First-principles data

| Crystal | Symmetry | System | measured | Functional | Remark | Computed band gap [eV] |
|---|---|---|---|---|---|---|
| Mg8Ta3NbO18 | P3 | - | - | r²SCAN | - | 4.45 |
| (10-10)-oriented YAuSi surface | P-62m | 18.0 Å film | - | HSE06 | - | 0.00 |
| (110)-oriented SrAsH surface | P21/m | 9.5 Å film | - | PBEsol | - | 0.73 |
| RbCrSe2 | R-3m | - | - | HISS | - | 1.88 |
| BaMoO4 | P21/m | (100) surface, 13.8 Å film | bulk BaMoO4 (scheelite, I41/a): optical gap = 4.5 eV (powder, ball-milled 5 h at 500 rpm, crystallite size 24 nm, UV-Vis absorption) | HISS+SOC | - | 6.51 |
| InGa5NP4As | R3 | - | - | HSE06 | - | 0.99 |
| Cu2GeS3 | Cmc21 | (100) surface, 11.0 Å film | bulk Cu2GeS3 (Cc): band gap = 1.65 eV (powder, 295 K, quantum-efficiency edge) | HSE06 | - | 1.99 |
| aluminum vanadate (AlVO4) | Fd-3m | - | - | M06-SX | doubtful: the cells may differ in a second way, such as a distortion that only some of them made, so their differences needn't come from the stated change | 5.12 |
| WCo7Rh | Imm2 | - | - | r²SCAN | - | 0.00 |
| (111)-oriented Y6In2C surface | Fm-3m | 11.2 Å film | - | PBEsol | - | 0.00 |
| (110)-oriented HfNbMn2 surface | Fm-3m | 8.7 Å film | - | HISS | - | 0.00 |
| In2AlGa3Te5Se | Cm | - | - | mBJ | - | 1.70 |
| (111)-oriented Ba2MgH6 surface | Fm-3m | 4.6 Å film | - | PBEsol | - | 3.00 |
| (11-20)-oriented Au2Sb surface | P63/mmc | 10.4 Å film | - | HSE12s | - | 0.00 |
| (101)-oriented Rh4Pt surface | I4/m | 9.7 Å film | - | HSE06 | - | 0.00 |
| potassium hydrosulfide (KHS) | R3m | - | - | PBEsol | - | 3.18 |
| CaZnSn | Pnma | (001) surface, 4.0 Å film | - | r²SCAN | - | 0.59 |
| In4GaAsSb4 | R3m | (11-20) surface, 6.7 Å film | - | HSE06 | - | 0.72 |
| (101)-oriented Hf3Zn2 surface | P4/mmm | 9.5 Å film | - | HSE06 | - | 0.00 |
| (001)-oriented CsAuSe3 surface | C2/c | 3.5 Å film | - | BLYP | - | 1.90 |
| (110)-oriented Ca2PdAu surface | Fm-3m | 10.0 Å film | - | r2SCAN+SOC | - | 0.00 |
| Na2LiCoH6 | P-3m1 | - | - | TM | - | 1.99 |
| ReMoAu10 | Imm2 | - | - | HSE06 | - | 0.00 |
| (010)-oriented MnCo3Ga2 surface | Cmmm | 5.9 Å film | - | PBEsol | - | 0.00 |